First-principles data

epsilon-SnCu3 in Pmmn was studied in r2SCAN, where its electrical resistivity of a square nanowire 8 nm wide at 300 K (r2SCAN) equals 16.6 μΩ cm.
Within r2SCAN+rVV10, Y3Ba2Te4F2 in P-3m1 is found to have a volume of 28.4 Å³ per atom.
Within HSE06+D3, Mg2CdCl6 (magnesium cadmium chloride) in P-31m is found to have a calculated energy gap of 5.76 eV.
Within r2SCAN, MoVO5F in Pc is found to have a volume of 12.8 Å³ per atom.
The (11-20) surface of TmLuO3 in R-3 was studied in r2SCAN+rVV10, where its surface energy σ equals 1.75 J m⁻².
BaSr3Ti4O12 (barium strontium titanium oxide) in I4mm was studied in r2SCAN, where its calculated energy gap equals 2.26 eV. When Ba0.25Sr0.75TiO3 (alloy, Pm-3m) is measured, the band gap is 3.4 eV (film, UV-vis spectrophotometry).
Within r2SCAN, intermetallic Tc3Ni in I4/mmm is found to have a shear modulus of 127 GPa and a tensile modulus of 334 GPa.
WMgTbLiN4 in Pc was studied in r2SCAN, where its volume equals 13.9 Å³ per atom.